Simulation summary

| compound | space group | system | functional | remark | result | lab value |
|---|---|---|---|---|---|---|
| Ga₅N₂As₃ | #44 | - | DFT (PBEsol) | - | formation energy -0.20 eV/atom | - |
| Ta₂CrRh₉ | #164 | - | DFT (PBEsol) | - | bulk modulus 283 GPa | - |
| CrB-type NbB | - | applied [001]–[010] shear of +4.5% | hybrid DFT (HSE06) | - | density of states within about 0.2 eV of the Fermi level 0.207 states/eV per atom; mean Fermi velocity 6.523 10⁵ m/s; energy relative to the unstrained cell 14.98 meV/atom; shear stress 9.479 GPa | - |
| ordered MgGe₀.₅Si₀.₅ | #38 | - | HISS | - | calculated band gap 0.00 eV | - |
| HfTeH₂ | #160 | - | optB88-vdW | without LO-TO splitting | highest zone-center phonon 1272 cm-1 | - |
| BaSrGe | #216 | cell parameters taken from BaSrSi | DFT (r2SCAN) | - | mean distance to the nearest neighbour 3.394 Å; mean distance from the Ge site to its 8 nearest neighbours 3.394 Å | - |
| AlB₂P₃ | #156 | pressurized to 4 GPa | hybrid DFT (HSE06) | - | volume 13.9 Å³/atom | - |
| Ag₃PdNi | #10 | pressurized to 8 GPa | DFT (PBEsol) | - | density of states within about 0.2 eV of the Fermi level 0.543 states/eV per atom | - |
| TaNi₆In | #187 | - | DFT (r2SCAN) | - | resistivity from phonons at 300 K (in the basal plane) 50.97 μΩ cm; resistivity from phonons at 300 K (along c) 25.82 μΩ cm; electron-phonon coupling constant λ 0.209; electrons' mean free path at 300 K 10.97 nm | - |
| ordered AgGaS₁.₅Te₀.₅ | #5 | - | DFT (r2SCAN) | - | formation energy -0.55 eV/atom | - |
| HfZrNbTe₆ | #156 | under biaxial strain of +1.6% in the (0001) plane, other dimensions fixed | r²SCAN+rVV10 | - | mean distance to the nearest neighbour 2.875 Å; shortest distance from Zr to its first shell of neighbours 2.898 Å; longest distance from Zr to its first shell of neighbours 2.899 Å | - |
| Sc₂Cu₂Zn | #71 | - | DFT (PBEsol) | - | lowest optical phonon at the zone centre (negative if imaginary) 101.8 cm⁻¹; electron-phonon coupling constant λ 0.463; electrons' mean free path at 300 K 3.819 nm | - |
| Al5As4Sb | I-4m2 | +0.5% uniaxial strain along [001] | MS1 | - | energy relative to the unstrained cell 0.144 meV/atom; uniaxial stress, positive in tension 0.391 GPa | - |
| ordered AlTlS₀.₅Se₁.₅ | #156 | -3% isotropic strain within the (0001) plane | DFT (PBEsol) | - | energy relative to the unstrained cell 15.57 meV/atom; mean in-plane stress, positive in tension -3.947 GPa | - |
| orthorhombic tridymite (SiO2) | C2221 | at 1.5 GPa | DFT (PBEsol) | - | calculated band gap 5.70 eV | SiO2 (amorphous, fused silica) at ambient pressure: band gap = 9.0 eV (298 K) |
| B19 TiAu | - | +0.5% isotropic strain within the (001) plane | AM05 | - | volume 16.4 Å³/atom | unstrained TiAu (Pm-3m): volume = 17.23 Å³/atom (diffraction) |
| AgIn₂S₃I | #8 | - | DFT (PBEsol) | - | elastic Debye temperature 181.7 K | - |
| defect chalcopyrite MnGa₂S₄ | - | -1.5% isotropic strain within the (001) plane | hybrid DFT (HSE06) | - | strain normal to the (001) plane 1.634 % | - |
| CuGa₄AlTe₈ | #111 | - | PET-OMat-S (machine-learned potential) | - | formation energy -0.33 eV/atom | - |
| LiNbO3-type MgTiO3 | R3c | - | DFT (r2SCAN) | - | volume 10.2 Å³/atom | MgTiO3 (R-3): volume = 10.25 Å³/atom (diffraction) |
| CdAl₂SeTe₃ | #1 | - | DFT (PBEsol) | without LO-TO splitting | highest zone-center phonon 344 cm-1 | - |
| Sr₂IrH₅ | #107 | - | PET-OMAD-S (machine-learned potential) | - | shear modulus (Hill average) 30.22 GPa; Young's modulus (Hill average) 73.91 GPa; elastic constant C11 79.48 GPa; elastic constant C12 38.13 GPa; elastic constant C13 20.15 GPa; elastic constant C33 84.97 GPa | - |
| ordered Cs₀.₈K₀.₂H | #166 | - | DFT (PBEsol) | - | bulk modulus 11 GPa | - |
| Ti₄RhPd | #123 | - | hybrid DFT (HSE06) | - | lowest optical phonon at the zone centre (negative if imaginary) 100.8 cm⁻¹ | - |
| ordered EuCuSi₀.₅Ge₀.₅ | #187 | - | mBEEF | - | magnetic moment 2.24 μB/atom | - |
| RbCl₂ | #12 | cell parameters taken from CsCl₂ | DFT (PBEsol) | without LO-TO splitting | highest zone-center phonon 368 cm-1 | - |
| CdSnZn₂Te₄ | #12 | +1% isotropic strain within the (010) plane | r²SCAN+SOC | - | density of states within about 0.2 eV of the Fermi level 0.149 states/eV per atom | - |
| RbP₃ | #140 | - | r²SCAN+D3(BJ)-ATM | - | formation energy 0.02 eV/atom | - |
| ScIrRhSi₂ | #119 | - | SevenNet-l3i5 (machine-learned potential) | - | formation energy -1.02 eV/atom | - |
| CGe₂Si₂ | #44 | - | hybrid DFT (HSE06) | - | density of states within about 0.2 eV of the Fermi level 0.017 states/eV per atom | - |
| Cs₂MgI₃Cl | #71 | - | PET-OMAD-S (machine-learned potential) | - | transverse speed of sound in a polycrystal 1.289 km/s; elastic Debye temperature 125.4 K | - |
| Re₃Ga | #225 | - | hybrid DFT (HSE06) | - | density of states within about 0.2 eV of the Fermi level 0.704 states/eV per atom; shear modulus (Hill average) 91.03 GPa; Young's modulus (Hill average) 250.1 GPa; elastic constant C11 401.6 GPa; elastic constant C12 294.6 GPa; elastic constant C44 129.9 GPa | - |